When a neutral Ga-on-In antisite (site 2 of 2) in In2Ga3N5 [Cm] (30-atom cell) is calculated with HSE06@PBE, the computed widest gap near the Fermi level is 1.342 eV and the computed gap between filled and empty levels is 1.342 eV. In the lab, In2Ga3N5 (alloy, P63mc) shows a band gap of 2.05 eV (film, optical transmission).